- NbCo4Al (#216), +0.75% [001] uniaxial strain: r2SCAN volume 11.9 Å³ per atom
- gamma′-Ni3Al (Pm-3m), +2.4% biaxial strain in the (110) plane: r²SCAN+rVV10 density of states within about 0.2 eV of the Fermi level 0.605 states/eV per atom, mean Fermi velocity 3.002 10⁵ m/s, spin polarisation near the Fermi level -63.37 %, largest spin moment on one atom 0.340 μB [measured: unstrained Ni3Al (cubic Cu3Au type (L1_2), Pm-3m): ordered moment 0.075 μB (for Ni, magnetisation)]